A neutral Ru interstitial in tantalum ruthenium cobalt silicide Ta<sub>2</sub>RuCoSi<sub>2</sub> (No. 166) (24-atom supercell, elemental reference states) was studied in r2SCAN+SOC (remark: doubtful: it includes the strain energy of another functional's geometry), where its formation energy equals -2.10 eV.
intermetallic LaYAgCu(110) (No. 216) (d<sub>slab</sub> = 10.2 Å) was studied in HSE06 hybrid DFT, where its calculated electronic band gap equals 0.00 eV.
A neutral Pt-site vacancy (next to 2 Hf, 8 Pt and 2 Sc) in intermetallic ScHfPt<sub>6</sub> (No. 123) (32-atom supercell, elemental reference states) was studied in HSE06 hybrid DFT (remark: doubtful: it includes the strain energy of another functional's geometry), where its formation energy equals 2.38 eV.
Within HSE06 hybrid DFT, intermetallic CaAgBi(10-10) (No. 186) (d<sub>slab</sub> = 8.3 Å) is found to have an E<sub>vac</sub> − E<sub>CBM</sub> of 3.91 eV.
Within DFT (PBEsol), a neutral Ba vacancy (next to 1 Ag and 2 Au) in Ba8Au5Ag (I-4) (28-atom cell, from the pure elements) is found to have a formation energy of 1.11 eV.
In the lab, LaCo2AsN (Cmcm) shows a = 3.76, b = 11.167, c = 7.019 Å (300 K, powder X-ray diffraction, on the paper's own axes). Within r2SCAN meta-GGA, LaCo<sub>2</sub>AsN (No. 63) is found to have an a-axis length of 3.807 Å, a b-axis lattice constant of 11.11 Å, a length of lattice vector c of 6.903 Å, a mass density of 7.860 g/cc, a ⟨d<sub>NN</sub>⟩ of 2.136 Å and a shortest interatomic distance of 1.877 Å.
In<sub>12</sub>C<sub>2</sub>P<sub>3</sub>N (No. 1) was studied in DFT (PBEsol), where its mean atomic volume equals 20.1 Å³/atom.
intermetallic NbW<sub>5</sub>Mo<sub>4</sub>(110) (No. 123) (d<sub>slab</sub> = 8.9 Å) was studied in HSE06 hybrid DFT (remark: doubtful: it includes the strain energy of another functional's geometry), where its surface energy per unit area equals 3.46 J m⁻².
intermetallic Ru<sub>3</sub>Ir(11-20) (No. 187) (d<sub>slab</sub> = 4.0 Å) was studied in vdW-DF-cx (remark: doubtful: it includes the strain energy of another functional's geometry), where its surface energy per unit area equals 3.97 J m⁻².
A neutral Ga vacancy in ScAuGa (P63/mmc) (36-atom cell, from the pure elements) was studied in HSE06 hybrid DFT (remark: doubtful: it includes the strain energy of another functional's geometry), where its formation energy equals 1.90 eV.
Within vdW-DF-C09, an As atom occupying a P lattice site (site 2 of 4) in In<sub>5</sub>AlP<sub>4</sub>Sb<sub>2</sub> (No. 1) (1/8 substitution) (remark: doubtful: it includes the strain energy of another functional's geometry) is found to have a ΔE<sub>sub</sub> of -0.04 eV.
Within r2SCAN meta-GGA, the (010) face of palladium nickel telluride Pd<sub>2</sub>NiTe<sub>2</sub> (No. 72) (d<sub>slab</sub> = 16.9 Å) is found to have a surface energy per unit area of 0.19 J m⁻².
A Cd atom occupying an In lattice site (next to 2 As and 2 Sb) in In<sub>3</sub>GaAs<sub>3</sub>Sb (No. 6) (1/12 substitution) was studied in DFT (PBEsol), where its ΔE<sub>sub</sub> equals 0.51 eV.
A neutral Sn-on-Sb antisite in Au2Cu2SnSb (I4mm) (30-atom cell) was studied in r2SCAN meta-GGA, where its mean radial displacement of the defect's first coordination shell (positive outward) equals -0.019 Å and its maximum host-atom displacement equals 0.057 Å.
Within r2SCAN meta-GGA, a Mo atom occupying a Mn lattice site in intermetallic MgMnPt<sub>2</sub> (No. 123) (1/8 substitution) (remark: not the ground state; doubtful: it includes the strain energy of another functional's geometry) is found to have a ΔE<sub>sub</sub> of 2.35 eV.
the copper zirconium fluoride CuZrF<sub>6</sub> (No. 12) was studied in r2SCAN meta-GGA (remark: doubtful), where its directional harmonic mean hole mass ⟨1/m<sub>h</sub>*⟩⁻¹ equals 2.360 m_0.
Within HISS, intermetallic TaNb<sub>4</sub>Mo<sub>5</sub>(110) (No. 123) (d<sub>slab</sub> = 9.0 Å) (remark: doubtful) is found to have a N(E) within ~0.2 eV of E<sub>F</sub> of 0.649 states/eV per atom.
intermetallic NiPt (No. 141) was studied in DFT-LDA, where its μ<sub>orb</sub> of the most magnetic element equals -0.014 Bohr magnetons.
the yttrium platinum selenide Y<sub>5</sub>PtSe<sub>4</sub> (No. 69) was studied in DFT (PBEsol), where its N(E) within ~0.4 eV of E<sub>F</sub> equals 0.542 states/eV per atom.
A sheet of SnO (Pca21) (2 layers) was studied in r2SCAN+rVV10, where its directional harmonic mean hole mass ⟨1/m<sub>h</sub>*⟩⁻¹ equals 2.251 m_0.
The (11-20) surface of Y2CF2 (P-3m1) (10.9 Å film) was studied in HSE06 hybrid DFT, where its calculated E<sub>g</sub> (direct) equals 1.888 eV.
Within DFT-LDA, a Re atom occupying a Cu lattice site in wurtz-stannite MgCu<sub>2</sub>SiS<sub>4</sub> (1/8 substitution) is found to have a total spin moment m<sub>s</sub> of the cell of 2 Bohr magnetons.
The (11-20) surface of HgGaSbTe (R3m) (4.4 Å film) was studied in DFT (PBEsol), where its valence band maximum below the vacuum level equals 5.02 eV.
Within r2SCAN meta-GGA, a neutral As-site vacancy in niobium nickel arsenide Nb<sub>4</sub>NiAs (No. 124) (calculated in a cell of 24 atoms) is found to have a N(E) within ~0.4 eV of E<sub>F</sub> of 0.964 states/eV per atom.